DFT results

Q: What does DFT-HSE06 give for LiZrSe2 (P-3m1) (+1.5% uniaxial strain along [0001])?
A: The V/N is 20 Å3/atom.

Task: estimate the rev-vdW-DF2 result for MgGa2Se4 (R-3m).
Answer: V/N 24 Å3/atom

Q: What does r2SCAN+D3(BJ) give for Hf2TiS3Se3 (P3m1)?
A: The heat of formation is -1.6 eV atom⁻¹.

Task: estimate the DFT-HSE06 result for Ag2Lu (I4/mmm).
Answer: calculated band gap E_g 0.0 eV

Q: What does DFT-HSE06 give for PbCd4Te5 (R3m) (remark: without LO-TO splitting)?
A: The ω_max(Γ) is 153 cm-1.

Task: estimate the DFT (LDA) result for AlGaCuTi (Pmmm).
Answer: heat of formation -0.4 eV atom⁻¹

Task: estimate the DFT-r2SCAN result for ordered SiSe1.5S0.5 (C2).
Answer: calculated density 3.541 g cm⁻³, average distance from each atom to its closest neighbor 2.216 angstrom, unit-cell parameter a 10.61 angstrom, lattice constant b 5.860 angstrom, unit-cell edge length c 5.763 angstrom and angle β between the conventional lattice vectors a and c 121.7 deg

Task: estimate the DFT-PBEsol result for ordered YAl0.75Ga0.25O3 (P-1).
Answer: aggregate compressional wave velocity V_P 7.863 km s⁻¹, transverse acoustic velocity v_T in polycrystalline form 4.409 km s⁻¹ and elastic-constant Debye temperature T_D 670.7 K

Q: What does DFT-PBEsol give for ordered Mg0.4Zn0.6O (I4/mmm) (remark: without LO-TO splitting)?
A: The ω_max(Γ) is 587 cm-1.

Task: estimate the PET-OMat-S (machine-learned potential) result for AlLa5 (Cmmm).
Answer: V/N 33 Å3/atom

Task: estimate the rVV10 result for MoTa2Se4Te2 (P3m1) (-1.2% uniaxial strain along [11-20]).
Answer: unit-cell parameter a 3.522 angstrom, unit-cell edge length c 20.72 angstrom, calculated density 7.739 g cm⁻³, average distance from each atom to its closest neighbor 2.672 angstrom, shortest Ta–X distance (X in the first shell) 2.633 angstrom and d_max from Ta to its first coordination shell 2.646 angstrom

Task: estimate the MACE-MPA-0 (machine-learned potential) result for Ru2TbB2 (I4/mmm).
Answer: bulk modulus 83 GPa

Task: estimate the DFT (LDA) result for BaRbAs (P63/mmc).
Answer: calculated minimum vertical band gap 0.432 eV

Q: What does HSEsol give for ordered Mg0.75Zn0.25Se0.25Te0.75 (R3m)?
A: The calculated minimum vertical band gap is 2.263 eV.

Task: estimate the r2SCAN+SOC result for Mo3V2 (R-3m).
Answer: density of electronic states g(E) within roughly 0.2 eV on either side of the Fermi level 0.583 states/eV per atom

Task: estimate the DFT-r2SCAN result for InAl3N2As2 (Cm).
Answer: V/N 17 Å3/atom

Task: estimate the DFT-PBEsol result for AlB (R-3m) (on the lattice of MgB).
Answer: density of electronic states g(E) within roughly 0.2 eV on either side of the Fermi level 0.222 states/eV per atom and avg. Fermi velocity v_F 12.33 10⁵ m/s

Q: What does DFT-PBEsol give for cassiterite (tin dioxide) (+1.2% uniaxial strain along [100])?
A: The V/N is 12 Å3/atom.
Measurements on unstrained SnO2 (P42/mnm) find a volume of 11.92 Å³/atom (diffraction).

Task: estimate the rVV10 result for Zr2SSeTe2 (P3m1) (-1% biaxial strain in the (0001) plane).
Answer: V/N 28 Å3/atom

Task: estimate the TM result for BaAg2P2 (I4/mmm) (on the lattice of BaCu2P2).
Answer: calculated band gap E_g 0.0 eV

Q: What does HISS give for wurtz-stannite GaCd2AgSe4 (Pmn21)?
A: The calculated minimum vertical band gap is 1.975 eV and the hole effective mass m_h* harmonically averaged over directions is 0.378 m₀.
As measured, it has a band gap of 1.7 eV (293 K, optical absorption edge).

Task: estimate the DFT (LDA) result for MgCaRb2Sb2 (P-4m2).
Answer: calculated minimum vertical band gap 1.326 eV

Task: estimate the GAM result for GaSbO4 (P21/c) (remark: doubtful: it includes the strain energy of another functional's geometry).
Answer: heat of formation -1.5 eV atom⁻¹

Task: estimate the MACE-MPA-0 (machine-learned potential) result for LaZnPO (R-3m) (-1.5% uniaxial strain along [11-20]).
Answer: frequency of the lowest Γ-point optical mode (negative values denote imaginary frequencies) 71.81 cm-1